Simulation summary

r²SCAN run on cubic perovskite BaSnO3 finished: a = 4.131 angstrom; vs observed: a = 4.11 Å (cubic)
r²SCAN run on rhombohedral Al2PAs in R-3m finished: a = 3.626 angstrom, unit-cell parameter c = 36.07 angstrom
r²SCAN run on cubic Ba2YHfO6 in Fm-3m finished: a = 8.593 angstrom
r²SCAN run on triclinic WTi2VC4 in P-1 finished: a = 3.026 angstrom, lattice parameter b = 5.235 angstrom, unit-cell parameter c = 5.273 angstrom
GGA-PBEsol run on rhombohedral Gd7O12 in R-3 finished: a = 10.03 angstrom, unit-cell parameter c = 9.319 angstrom
rVV10 run on rhombohedral AsP3 in R3m finished: a = 3.453 angstrom, unit-cell parameter c = 25.57 angstrom
GGA-PBEsol run on hexagonal DyRu3B2 in P6/mmm, C at the B position, sublattice concentration 1/12 finished: a = 5.449 angstrom, unit-cell parameter c = 2.969 angstrom, average distance from the dopant site to its 6 nearest neighbors = 2.113 angstrom, volumetric strain based on volume per atom = -0.323 %
r²SCAN run on NiWO4 in P2/c (remark: not the ground state) finished: a = 4.583 angstrom, lattice parameter b = 5.661 angstrom, unit-cell parameter c = 4.903 angstrom, lattice angle β of the conventional cell = 90.16 deg; vs observed: a = 4.6, b = 5.666, c = 4.912 Å (powder X-ray diffraction, on the paper's own axes)